Calculated properties

DFT-LDA run on orthorhombic CN2Ta2Ti in No. 38 finished: average volume per atom = 11.1 Å³ per atom
DFT (PBEsol) run on MoNbS4, ultrathin sheet finished: cell length a = 3.233 angstrom, b = 5.603 angstrom, mean nearest-neighbour distance = 2.410 angstrom, thickness between the outermost atoms = 3.117 angstrom
MACE-MPA-0 (machine-learned potential) run on hexagonal GaO7PPb3 in No. 186 (remark: without LO-TO splitting) finished: highest phonon wavenumber at q = 0 (without LO–TO splitting) = 1023 cm-1
DFT (PBE) run on monoclinic ordered PtSi0.25Ge0.75 in No. 6, (001) biaxial strain, ε∥ = -3.6%, ε⊥ = 0 finished: mean nearest-neighbour distance = 2.400 angstrom, shortest Si–neighbor distance in the first coordination shell = 2.342 angstrom, first-shell Si bond distance (max.) = 2.539 angstrom
PBE+U run on orthorhombic CuFeMnO4 in No. 63 finished: largest local spin magnetic moment μ_spin = 4.150 μ_B
DFT (PBEsol) run on monoclinic Cd6S3Se2Te in No. 8, uniaxial ε_[001] = -1.5%, ε⊥ = 0 finished: mean nearest-neighbour distance = 2.557 angstrom, shortest Se–neighbor distance in the first coordination shell = 2.601 angstrom, first-shell Se bond distance (max.) = 2.640 angstrom
PBE0 run on BiMn2VO7 in Cm finished: largest local spin magnetic moment μ_spin = 3.793 μ_B
PET-OMAD-S (machine-learned potential) run on cubic Ga4N3P in No. 215, lattice parameters set to Al4N3P values finished: bulk modulus B = 180 GPa
MACE-MPA-0 (machine-learned potential) run on rock-salt LaAs in Fm-3m finished: speed of sound (longitudinal, polycrystalline) = 4.474 km s⁻¹, transverse acoustic velocity vT in polycrystalline form = 2.682 km s⁻¹, Debye temperature from elastic constants = 284.8 K
r2SCAN meta-GGA run on orthorhombic CuZr in No. 63 finished: density of states within about 0.2 eV of the Fermi energy = 0.856 states/eV per atom
DFT-LDA run on PbSiF6 in R-3, -1% biaxial strain in the (10-10) plane finished: unit-cell parameter c = 13.80 angstrom, crystal density = 5.839 g/cc, mean nearest-neighbour distance = 1.778 angstrom, shortest Pb–neighbor distance in the first coordination shell = 2.459 angstrom, first-shell Pb bond distance (max.) = 2.470 angstrom, out-of-plane strain ε⊥ for the (10-10) orientation = 1.130 %
HSE06@PBE run on trigonal ordered Cd0.25Zn0.75O in No. 156, (0001)-plane biaxial strain: -1.5% finished: calculated band gap = 1.70 eV [measured: Cd0.25Zn0.75O (alloy, P63mc): band gap = 2.46 eV (film, near-band-edge luminescence)]
DFT (PBE) run on tetragonal copper dialuminide (CuAl2) in No. 139 finished: average volume per atom = 14.8 Å³ per atom [measured: CuAl2 (I4/mcm): volume = 14.96 Å³/atom (diffraction)]
DFT (PBEsol) run on trigonal BiInNi3Pd in No. 156 finished: average volume per atom = 14.8 Å³ per atom
DFT (PBEsol) run on delafossite silver chromite in No. 166 finished: magnetic moment per atom = 0.57 μ_B/atom
DFT (PBEsol) run on tetragonal LiO3Sn in No. 99 finished: cell length a = 4.046 angstrom, unit-cell parameter c = 4.061 angstrom, crystal density = 4.337 g/cc, mean nearest-neighbour distance = 2.033 angstrom
SevenNet-l3i5 (machine-learned potential) run on tetragonal CrN5Ti4 in No. 87 finished: average volume per atom = 9.5 Å³ per atom
SevenNet-0 (machine-learned potential) run on tetragonal scandium aluminate (ScAlO3) in No. 140 finished: E_f = -3.12 eV per atom
revTPSS run on SrPbTi2O6 in P4/mmm, +1.5% biaxial strain in the (001) plane (remark: doubtful) finished: mh* (harmonic average over directions) = 1.607 m₀
rigid-ion Morse (force field) run on rhombohedral magnesium metagermanate (MgGeO3) in No. 148, lattice parameters set to MgSnO3 values finished: G_VRH = 36.79 GPa, polycrystalline Young's modulus (Hill) = 95.28 GPa, stiffness matrix element C11 = 192.5 GPa, stiffness matrix element C12 = 89.26 GPa, stiffness matrix element C13 = 3.33 GPa, stiffness matrix element C33 = 149.7 GPa
PET-OMAD-S (machine-learned potential) run on tetragonal silicon disulfide in No. 122, (001)-plane biaxial strain: +1.6% finished: strain-induced change in total energy = 0.736 meV per atom, average in-plane normal stress (+ tensile, − compressive) = 0.227 GPa
HSE03 run on cubic double perovskite BiF6KRb2 finished: calculated minimum direct band gap = 5.971 eV
r2SCAN meta-GGA run on monoclinic GeHfO6Si in No. 3 finished: average volume per atom = 17.9 Å³ per atom
CHGNet 0.3.0+D3(BJ) (machine-learned potential) run on hexagonal potassium bismuthide in No. 194 finished: lowest optical-branch frequency at the BZ center (negative for an imaginary mode) = 26.57 cm-1
r2SCAN meta-GGA run on VC in P-6m2, -1% biaxial strain in the (0001) plane finished: lowest optical-branch frequency at the BZ center (negative for an imaginary mode) = 493.5 cm-1
DFT (PBEsol) run on orthorhombic ordered Ta0.25Nb0.75Sb in No. 25 finished: average volume per atom = 20.7 Å³ per atom
DFT (PBE) run on orthorhombic ordered Hf0.5Ti0.5Se2 in No. 59, pressurized to 5 GPa finished: density of states within about 0.4 eV of the Fermi energy = 0.238 states/eV per atom
DFT (PBEsol) run on PbTiO2S in Pmm2, at 6 GPa finished: first-shell Ti bond distance (max.) = 1.928 angstrom, relative change in volume ΔV/V0 = -7.800 %
DFT-LDA run on monoclinic B3CoNi2 in No. 12 finished: average volume per atom = 7.5 Å³ per atom
DFT (PBEsol) run on orthorhombic As2B3Sb in No. 44 finished: conduction-band effective mass = 0.29 m₀
PET-OMat-S (machine-learned potential) run on monoclinic AlAs3BiGa3 in No. 6 finished: average volume per atom = 26.1 Å³ per atom
r²SCAN+rVV10 run on hexagonal In2NP in No. 187 finished: calculated band gap = 0.00 eV